Simulation summary

## wurtzite MgO (P63mc)
PBEsol results
atomic volume: 11.9 Å³/atom
measured: MgO (Fm-3m): volume = 9.34 Å³/atom (diffraction)

## Nb$_2$CoNiSi$_2$ (#166)
PBEsol results
atomic volume: 15.0 Å³/atom

## Mo$_6$CoIr (#200), +1.5% biaxial strain in the (111) plane
PET-OMat-S (machine-learned potential) results
atomic volume: 15.2 Å³/atom

## TiIrCo$_2$Si$_4$ (#6)
SevenNet-l3i5 (machine-learned potential) results
atomic volume: 12.8 Å³/atom

## HfNbN2 (Imma), at 10 GPa
PBEsol results
atomic volume: 10.6 Å³/atom

## L12 MnZn$_3$ (#221)
PBE results
remark: not the ground state
atomic volume: 13.8 Å³/atom
measured: volume = 14.38 Å³/atom (diffraction)

## ordered Si$_{1.5}$Ge$_{1.5}$N$_4$ (#146), +3% uniaxial strain along [0001]
MACE-MPA-0 (machine-learned potential) results
atomic volume: 10.9 Å³/atom

## cubic strontium zirconium trioxide, +2% biaxial strain in the (111) plane
rigid-ion Morse (force field) results
atomic volume: 14.7 Å³/atom
measured: unstrained SrZrO3 (Pnma): volume = 13.79 Å³/atom (diffraction)

## ordered ZnSi$_{0.25}$Ge$_{0.75}$N$_2$ (#1), +1.2% uniaxial strain along [010]
r²SCAN results
atomic volume: 11.7 Å³/atom

## ordered In$_{0.2}$Al$_{0.8}$P (#160)
PET-OMAD-S (machine-learned potential) results
atomic volume: 21.4 Å³/atom

## rhombohedral rubidium germanium triiodide, -3% biaxial strain in the (10-10) plane
PBEsol results
atomic volume: 37.9 Å³/atom
measured: unstrained RbGeI3 (Pm-3m): volume = 43.07 Å³/atom (diffraction)

## KZn₄SbO₃ (P-6m2, no. 187)
PBE results
atomic volume: 18.6 Å³/atom